With DFT-LDA, we obtain for SnH$_{3}$BCl$_{5}$NSi (No. 11) a cell volume per atom of 19.2 Å3/atom. Calculations on intermetallic IrNi (No. 221) with r2SCAN meta-GGA yield a cell volume per atom of 12.3 Å3/atom. With r2SCAN meta-GGA, we obtain for the lead titanium bismuth selenide Pb$_{2}$TiBiSe$_{6}$ (No. 148) ((0001)-plane biaxial strain: -1%) a cell volume per atom of 28.3 Å3/atom. Experiment gives NaTaO3 (Pm-3m) a volume of 12.15 Å³/atom (diffraction). Calculations on cubic perovskite NaTaO$_{3}$ with HSE06 hybrid DFT yield a cell volume per atom of 12.2 Å3/atom. With r2SCAN meta-GGA, we obtain for ordered BaAu$_{3}$Si$_{0.5}$Ge$_{0.5}$ (No. 99) (at a pressure of 8 GPa) a cell volume per atom of 21.2 Å3/atom. With PET-MAD-S 1.6+D3(BJ) (machine-learned potential), we obtain for C14H12F4Br2N2 (P21/c) a cell volume per atom of 10.9 Å3/atom. With GGA-PBEsol, we obtain for Ga$_{7}$NAs$_{6}$ (No. 160) a cell volume per atom of 21.1 Å3/atom. With DFT-LDA, we obtain for the zinc molybdenum nitride ZnMoN$_{2}$ (No. 186) a cell volume per atom of 10.1 Å3/atom. Experimentally, unstrained TiNi2Ga (Fm-3m) has a volume of 12.71 Å³/atom (diffraction). With PET-OMat-S (machine-learned potential), we obtain for intermetallic TiNi$_{2}$Ga (No. 123) ((001)-plane biaxial strain: +1.6%) a cell volume per atom of 13.2 Å3/atom. Calculations on Pb2CdSTe2 (I4/mmm) with SevenNet-0 (machine-learned potential) yield a cell volume per atom of 32.1 Å3/atom. With GFN1-xTB (tight binding), we obtain for In$_{3}$AlNAs$_{3}$ (No. 156) a cell volume per atom of 22.7 Å3/atom. With r2SCAN meta-GGA, we obtain for Ga$_{2}$B$_{2}$NP$_{3}$ (No. 156) a cell volume per atom of 14.2 Å3/atom.